Calculated properties

## tetragonal VMo2O6 in #136, neutral vanadium vacancy defect
r2SCAN meta-GGA results
net moment change per monovacancy (ΔM_vac): 4.18 Bohr magnetons

## tetragonal Zr2Al in #140
r2SCAN meta-GGA results
net magnetization: 0.0 Bohr magnetons per atom

## monoclinic Li4Co2Si3O10 in #15
r²SCAN+U results
volume: 11 Å³/atom

## orthorhombic Pd2SnBi(011) slab in #59
r²SCAN+rVV10 results
surface energy: 1.1 J/m2

## WMo3 in Fm-3m, (311) surface
r2SCAN meta-GGA results
work function φ: 3.9 eV

## monoclinic Cu2HgSnTe2Se2 in #5
HSEsol results
computed bandgap energy: 0.4 eV

## ZrTi5C6 in C2/m
r2SCAN meta-GGA results
compression modulus: 253 GPa

## tetragonal Li10Zn4O9 in #137
r2SCAN meta-GGA results
depth of the hole polaron level: 1.19 eV
E_ST(h⁺): 0.313 eV

## orthorhombic Mg2ZnO3 in #71
HSE06 hybrid DFT results
computed min. direct gap: 5.44 eV

## rhombohedral Ti3N in #167
DFT-LDA results
net magnetization: 0.0 Bohr magnetons per atom

## CaNb2O6 in C2/m
r2SCAN meta-GGA results
volume: 14 Å³/atom
experiment: CaNb2O6 (Pbcn): volume 12.41 Å³/atom (diffraction)

## Ag16In15AsSe16S16 in C2
r2SCAN meta-GGA results
crystal density: 5.25 g/cm3
signed distance to the hull of all other phases (positive above): 18 meV per atom
cohesive energy per atom: 3.21 eV per atom

## TlMgCl3 in Pnma, (100) surface
r²SCAN+rVV10 results
surface energy: 0.4 J/m2

## rhombohedral AlGeSe in #166
evGW0 results
computed bandgap energy: 1.8 eV

## orthorhombic Zr6O11 in #25
r2SCAN meta-GGA results
compression modulus: 173 GPa

## GGG (Gd3Ga5O12)
r2SCAN meta-GGA results
crystal density: 7.10 g/cm3
signed distance to the hull of all other phases (positive above): -44 meV per atom
cohesive energy per atom: 5.79 eV per atom
experiment: density 7.09 g/cm³